Computed values

crystal, symmetry, case, experiment, method, average volume per atom [A^3/atom]
GeSi2, "P3m1, #156", -, -, GFN1-xTB (tight binding), 23
Hg2OI, "C2/c, #15", +0.8% axial strain in the [100] direction, unstrained Hg2OI (C2/c): volume 25.21 Å³/atom (diffraction), LDA, 24
KTlTeCl6, "P4/nmm, #129", -, -, PET-OMat-S (machine-learned potential), 31
Tl3AlGa2S3Se3, "Cm, #8", -, -, LDA, 25
Ga2InAlP4, P3m1, P3m1 order with 40% unlike pairs, -, PBEsol, 21
HfVN2, P-6m2, -, -, PBE, 10
KBiHf2O6, "Amm2, #38", -, -, PBEsol, 14
PbSnSSe, "P-6m2, #187", at 0.5 gigapascals, -, r²SCAN+rVV10, 34